Simulation summary

crystal & symmetry & system & method & remark & top optical phonon [cm-1] & observed \\
\hline
NaThCuS3 & Cmcm & - & r²SCAN & without LO-TO splitting & 315 & - \\
delta-titanium nitride & - & (001) in-plane biaxial strain of -0.75% & MEAM (force field) & without LO-TO splitting & 493 & - \\
K₂TaSbO₆ & #225 & - & GGA-PBEsol & without LO-TO splitting & 868 & - \\
SrZrPt₂Bi₂ & #160 & - & PET-MAD-S 1.6 (machine-learned potential) & without LO-TO splitting & 210 & - \\
LaTaO₄ (lanthanum tantalate) & #115 & at the lattice parameters of YTaO₄ & GGA-PBEsol & without LO-TO splitting & 752 & unstrained LaTaO4 (P21/c): highest zone-centre phonon 832 cm⁻¹ (polycrystal, 97.5% dense, infrared reflectivity fit) \\
rhombohedral germanium telluride & - & (112̄0) in-plane biaxial strain of -0.8% & LDA & without LO-TO splitting & 136 & unstrained GeTe (R3m): highest zone-centre phonon 123 cm⁻¹ (Raman) \\
Mg₄Zn₃O₇ & #12 & C2/m ordering, 52% unlike pairs & rigid-ion Morse (force field) & without LO-TO splitting & 684 & - \\
cubic perovskite strontium zirconate & - & - & GGA-PBE & without LO-TO splitting & 531 & - \\
MgSnN₂ (magnesium tin nitride) & #160 & at the lattice parameters of MgGeN₂ & PET-MAD-S 1.6 (machine-learned potential) & without LO-TO splitting & 806 & - \\
NaScTe₂ & #140 & - & PET-OMat-S+D3(BJ) (machine-learned potential) & without LO-TO splitting & 255 & - \\
LaScO₃ (lanthanum scandate) & #156 & - & AM05 & without LO-TO splitting & 577 & - \\
Na₂Au₂TeSe & #99 & at 1 GPa & r²SCAN & without LO-TO splitting & 177 & - \\
Ba₂BiSbO₆ & #148 & (101̄0) in-plane biaxial strain of +1.6% & WC & without LO-TO splitting & 626 & - \\
BP & - & sheet & GFN1-xTB (tight binding) & without LO-TO splitting & 911 & - \\
PtPdGeSi & #99 & - & PET-OMat-S (machine-learned potential) & without LO-TO splitting & 309 & - \\
AgO (silver(II) oxide) & #131 & (001) in-plane biaxial strain of -1.6% & PET-OMAD-S (machine-learned potential) & without LO-TO splitting & 494 & - \\